Simulation summary

With GGA-PBEsol, we obtain for tetragonal YRu₂Si₂ (space group I4/mmm, No. 139) (at p = 4 GPa) an atomic volume of 15.9 Å3/atom.
Calculations on monoclinic MgZnW₂O₈ (space group P2, No. 3) (uniaxial strain ∥ [001]: +2.4%, transverse dimensions constant) with GGA-PBEsol yield an avg. NN distance r_NN of 1.890 Å, a shortest Zn nearest-neighbour distance of 2.041 Å and a distance from Zn to its farthest first-shell neighbor of 2.194 Å.
Calculations on rhombohedral Pb₄C₃Ge (space group R3m, No. 160) with r2SCAN+rVV10 yield an electronic DOS in a window of about ±0.2 eV centered on the Fermi energy of 0.180 states/eV per atom.
Measurements on YAs (Fm-3m) find a volume of 24.21 Å³/atom (diffraction). Calculations on rock-salt YAs with AM05 yield an atomic volume of 23.8 Å3/atom.
Calculations on cubic perovskite SrHfO₃ with GGA-PBEsol yield an atomic volume of 13.7 Å3/atom.
With GGA-PBEsol, we obtain for trigonal CoNi₂Si₆ (space group P3̄m1, No. 164) (uniaxial strain ∥ [0001]: +2.4%, transverse dimensions constant) an avg. NN distance r_NN of 2.311 Å, a shortest Co nearest-neighbour distance of 2.298 Å and a distance from Co to its farthest first-shell neighbor of 2.311 Å.
With LDA, we obtain for a sheet of ZrSe₃ (-0.8% in-plane biaxial strain) an electron work function of 5.28 eV.
Calculations on CoAl4 (space group I4/m) with GGA-PBE yield an electronic DOS in a window of about ±0.2 eV centered on the Fermi energy of 0.467 states/eV per atom.
Calculations on orthorhombic WO₃ (space group Cmcm, No. 63) (strained +4.5% in shear between [001] and [100]) with LDA (remark: doubtful) yield a harmonic mean of the directional hole effective masses of 1.529 m_0.
In the lab, unstrained TiAl (L1_0, P4/mmm) shows a density of 3.89 g/cm³. With GGA-PBE, we obtain for hexagonal TiAl (space group P6̄m2, No. 187) (biaxially strained by -0.8% in the (112̄0) plane) an a-axis lattice constant of 2.872 Å, a lattice parameter c of 4.608 Å, a ρ_calc of 3.739 g/cm^3, an avg. NN distance r_NN of 2.838 Å, a shortest Ti nearest-neighbour distance of 2.838 Å and a distance from Ti to its farthest first-shell neighbor of 2.915 Å.
With vdW-DF-cx, we obtain for cubic ZrNi₄Zn (space group F4̄3m, No. 216) (ε_biax = +1.6% in the (110) plane, all other strains zero) an electronic DOS in a window of about ±0.2 eV centered on the Fermi energy of 0.646 states/eV per atom, a strain energy of 8.857 meV per atom and a mean in-plane stress (negative in compression) of 6.668 GPa.
Calculations on CaYMn2O6 (space group Pmn21) with PBE+U yield a formation energy of -2.79 eV atom⁻¹.
Calculations on monoclinic ordered W₀.₄Mo₀.₆ (space group C2/m, No. 12) (-0.75% uniaxial strain parallel to [100]) with r²SCAN yield an atomic volume of 15.8 Å3/atom.
With GGA-PBE, we obtain for L12 NiPt₃ (remark: not the ground state; without LO-TO splitting) a highest Γ-point phonon frequency of 199 cm^-1.
Measurements on TiO2 (I41/amd) find a bulk modulus of 183 GPa (anatase). Calculations on anatase TiO2 (space group I41/amd) with Buckingham (force field) yield a bulk modulus B of 176 GPa.
Calculations on monoclinic MgCu₅O₆ (space group Cm, No. 8) with GGA-PBE yield an atomic volume of 11.7 Å3/atom.
Calculations on CaFe2O4-type CaCo₂O₄ (-0.5% uniaxial strain parallel to [100]) with LDA yield a calculated E_g^dir of 0.198 eV.
With GGA-PBE, we obtain for tetragonal SrCaFe₂O₆ (space group P4/mmm, No. 123) (biaxially strained by -3% in the (100) plane) (remark: doubtful) a strain energy of 15.64 meV per atom.
Calculations on tetragonal MgAg₆ (space group I4/mmm, No. 139) (+0.5% uniaxial strain parallel to [100]) with PET-OMat-S (machine-learned potential) yield an atomic volume of 18.0 Å3/atom.
In experiments on Al2SiO5 (Pnnm), the volume is 10.70 Å³/atom (298 K, diffraction). Calculations on andalusite (Al₂SiO₅) with PET-OMat-S (machine-learned potential) yield an atomic volume of 11.0 Å3/atom.
Calculations on hcp Ru (space group P63/mmc) (+1% biaxial strain in the (0001) plane) with LDA (remark: without LO-TO splitting) yield a highest Γ-point phonon frequency of 279 cm^-1.
In the lab, In0.5Al0.5N (alloy, wurtzite, P63mc) shows an optical gap of 2.56 eV (film, sputtered on sapphire, degenerate n-type 10^20-10^21 cm-3, Burstein-Moss shifted). With GGA-PBEsol, we obtain for trigonal ordered In₀.₅Al₀.₅N (space group P3m1, No. 156) a calculated E_g^dir of 0.932 eV.
Calculations on cubic La₃Pb (space group Pm3̄m, No. 221) with LDA yield a calculated energy gap of 0.00 eV.
Calculations on monoclinic GaLuO₃ (space group Cm, No. 8) with GGA-PBE (remark: doubtful: the cells may differ in a second way, such as a distortion that only some of them made, so their differences needn't come from the stated change) yield a mean distance between the Lu site and its first-shell neighbors of 2.253 Å.